We ran DFT-r2SCAN on trigonal N8Nb4Ta3Zr (P3m1, trigonal) (+1% biaxial strain in (0001), no Poisson relaxation) and found that its average nearest-neighbor distance is 2.220 Å, its shortest center-to-vertex distance in the Nb coordination polyhedron is 2.190 Å and its maximum distance from Nb to its first-shell neighbors is 2.246 Å. We ran DFT-PBE on tetragonal ordered SnS0.5Se0.5 (P4/mmm, tetragonal) (ε_[100] = -0.8%, uniaxial) and found that its calculated energy band gap is 0.00 eV. When tetragonal N3W4 (I4/mmm, tetragonal) is calculated with SevenNet-0 (machine-learned potential), the lowest optical phonon frequency at Γ (imaginary shown as negative) is -365.6 1/cm. When monoclinic Ge3Ni3PdSi (Pm, monoclinic) is calculated with MACE-MPA-0 (machine-learned potential), the isotropic shear modulus μ (Hill approximation) is 54.13 GPa, the modulus of elasticity (Hill average) is 142.7 GPa, the isotropic Poisson ratio (VRH) is 0.318, the longitudinal wave velocity of the polycrystalline aggregate is 5.085 km s⁻¹, the v_t (polycrystal) is 2.626 km s⁻¹ and the Debye temperature from elastic constants is 363.4 K. When Fe3PtPd (P4mm) is calculated with DFT-r2SCAN, the total magnetic moment per atom is 1.99 Bohr magnetons per atom. We ran DFT-PBE on Sr2CuTeO6 (I4/m) and found that its ρ_calc is 5.863 g cm⁻³, its average nearest-neighbor distance is 2.102 Å, its unit cell dimension a is 5.471 Å, its lattice parameter c is 8.750 Å and its mean Te-site bond distance (CN = 6) is 1.963 Å. Measurements on it find a = 5.432, c = 8.467 Å (powder XRD). When tetragonal AsBiGa2 (P-4m2, tetragonal) is calculated with DFT-PBEsol, the mean atomic volume is 27.0 A^3/atom. When tetragonal GeH (germanium monohydride) (P42/mmc, tetragonal) is calculated with DFT-PBEsol, the mean atomic volume is 11.6 A^3/atom. We ran PET-OMat-S+D3(BJ) (machine-learned potential) on Pd3Nb2Se8 (Pbam) and found that its mean atomic volume is 21.6 A^3/atom. When GdN (Fm-3m) (+1% biaxial strain in the (110) plane, other dimensions held) is calculated with r²SCAN+D3(BJ), the max. atomic spin moment m_s is 6.791 Bohr magnetons. In experiments on GdN (Fm-3m), the ordered moment is 7 μB (film, 79.4 nm, for Gd, SQUID saturation magnetisation). When ScAlGa2O6 (Cm) is calculated with DFT-r2SCAN, the ρ_calc is 4.937 g cm⁻³, the average nearest-neighbor distance is 1.890 Å, the unit cell dimension a is 11.19 Å, the lattice constant b is 3.017 Å, the lattice parameter c is 6.377 Å and the β (conventional cell) is 106.1 degrees. We ran DFT-PBEsol on L10 IrNb and found that its mean atomic volume is 15.5 A^3/atom. As measured, it has a volume of 15.66 Å³/atom (diffraction). When hexagonal molybdenum ditelluride (+1.5% biaxial strain in (0001), no Poisson relaxation) is calculated with HSE06@PBE, the calculated energy band gap is 1.07 eV. Experiment gives unstrained MoTe2 (2H, P63/mmc) a band gap of 1.0 eV (indirect, bulk). When orthorhombic ordered Ga0.125Al0.875 (Cmmm, orthorhombic) (ε_[010] = -2%, uniaxial) is calculated with DFT-PBEsol (remark: doubtful: the k-mesh, or the interpolation on it, may be too coarse), the E_strain is 1.776 meV atom⁻¹ and the uniaxial stress σ (positive in tension) is -1.899 GPa. We ran DFT-PBE on trigonal Co2OTe (P3m1, trigonal) and found that its density of states N(E) averaged over approximately E_F ± 0.2 eV is 0.614 states/eV per atom, its average Fermi velocity is 2.058 10⁵ m/s, its spin polarisation of the electronic states near the Fermi level is -24.37 % and its max. atomic spin moment m_s is 2.233 Bohr magnetons. When In3Ga3NAs5 (Pm) (-1.6% uniaxial strain along [001]) is calculated with DFT-PBEsol, the calculated energy band gap is 0.00 eV.